| compound | space group | functional | average volume per atom [Å³ per atom] | measured |
|---|---|---|---|---|
| LiH4AsCO3 | P21/c | r²SCAN+D3(BJ) | 10 | - |
| InSiTe3 | P-31m | r²SCAN+D3(BJ) | 31 | - |
| CuGaGe | F-43m | DFT-PBEsol | 16 | - |
| orthorhombic Pd<sub>5</sub>Ag<sub>3</sub> | Imm2 | PET-MAD-S 1.6 (machine-learned potential) | 16 | - |
| tetragonal uranium oxysulphide (UOS) | P4/nmm | DFT-PBEsol | 15 | volume = 16.43 Å³/atom (100 K, diffraction) |
| triclinic SnNi<sub>2</sub>Pd<sub>2</sub>Ge | P-1 | DFT-HSE06 | 15 | - |
| orthorhombic Rh<sub>3</sub>Mn<sub>2</sub>La<sub>2</sub>B<sub>4</sub> | Fmmm | DFT-r2SCAN | 14 | - |
| orthorhombic Ni<sub>5</sub>Fe | Cmmm | MEAM (force field) | 11 | - |
| orthorhombic Al<sub>3</sub>Pt | Pnma | DFT-r2SCAN | 16 | - |
| RbAgBr3 | I4/m | DFT-PBEsol | 30 | - |
| Ba2MgS2I2 | I4/mmm | MACE-MPA-0 (machine-learned potential) | 33 | - |
| Ba2ThAg2Se5 | C2/m, monoclinic | DFT-PBEsol | 28 | - |